DFT results

r2SCAN gives Hf3CoAl3Si2 (P-62m) a magnetization M of 0.15 Bohr magnetons per atom.
r2SCAN gives MnAlP (Pnma) a magnetization M of 0.00 Bohr magnetons per atom.
r2SCAN+U predicts that Li2AgMnCl6 (P1) has a magnetization M of 0.40 Bohr magnetons per atom.
r2SCAN+rVV10 gives EuLu2Te4 (P2/m) a magnetization M of 1.00 Bohr magnetons per atom.
r2SCAN predicts that MnAgAuZn (F-43m) has a magnetization M of 1.07 Bohr magnetons per atom.
r2SCAN gives VCr2Ge (P42/mmc) a magnetization M of 0.00 Bohr magnetons per atom.
r2SCAN gives Rb2LiFeH6 (P-3m1) a magnetization M of 0.00 Bohr magnetons per atom.
r2SCAN gives Mn2CoGe (Imm2) a magnetization M of 0.00 Bohr magnetons per atom. In the lab, Mn2CoGe (F-43m) shows a saturation moment per atom of 0.7475 μB (polycrystal, 5 K, SQUID).
r2SCAN gives Ba14SrMg (Amm2) a magnetization M of 0.01 Bohr magnetons per atom.
r2SCAN predicts that Gd6SeO12 (R-3) has a magnetization M of 0.00 Bohr magnetons per atom.
r2SCAN gives AgGaCr4Se8 (F-43m) a magnetization M of 0.86 Bohr magnetons per atom.
r2SCAN gives Gd3CdAlS7 (P63) a magnetization M of 0.00 Bohr magnetons per atom.